compound; symmetry; case; measured; method; remark; calculated bandgap energy [eV]
LiAgGa₂O₄; P3m1; under uniaxial strain of +2.4% in the [0001] direction; -; revPBE+D3; -; 0.0
ordered Ga₀.₇₅Al₀.₂₅As; P3m1; -; Ga0.75Al0.25As (alloy, F-43m): band gap = 1.81 eV (film, 300 K, direct, reflectivity); GW (G0W0 from PBE); -; 1.4
perovskite calcium manganate; Pnma; -; band gap = 1.55 eV (onset of optical conductivity); r²SCAN; not the ground state; 0.9
In₄AlP₄As; Imm2; fixed Ga₄AlP₄As cell; -; PBE+D3(BJ); -; 1.2
Pt₄NiAl₃; P3m1; -; -; PBEsol; -; 0.0
Ta₂NbWC₄; P6̄m2; -; -; r²SCAN; -; 0.0
Mg2Cd4Se3Te3; P3m1; at 6 GPa; -; HSE06; -; 1.6
ZrPb₂O₆; C222; -; -; HSE06@PBE; -; 3.0
ScInO₃; P6₃/mmc; fixed ScGaO₃ cell; -; PBEsol; -; 2.6
Nb₄CN₃; Cmmm; under +1.5% shear between [001] and [100]; -; vdW-DF; -; 0.0
rhombohedral perovskite potassium niobium oxide; -; uniaxial ε_[112̄0] = -2.4%, ε⊥ = 0; -; GW (G0W0 from PBE); -; 3.5
dolomite-type MgCdC₂O₆; -; -; -; r²SCAN; -; 4.1
SnNbS₄; P3m1; fixed SnPtS₄ cell; -; LDA; -; 0.0
6H-SiC; P63mc; -1.2% biaxial strain in the (11-20) plane; unstrained SiC (6H, P63mc): band gap = 2.86 eV (298 K, indirect); PBEsol; -; 1.8
MnNi₂Cl₆; -; sheet; -; vdW-DF2; -; 0.9
MgZnSSe; P3m1; uniaxial ε_[0001] = +1.6%, ε⊥ = 0; -; PBEsol0; -; 3.5